When Ru2PrSi2 (I4/mmm) is measured, the saturation moment per atom is 0.54 μB (single crystal, magnetization). Within r²SCAN, tetragonal Ru2PrSi2 [I4/mmm] (remark: 4f moments left out) is found to have a magnetic moment of 0.0 μB/atom.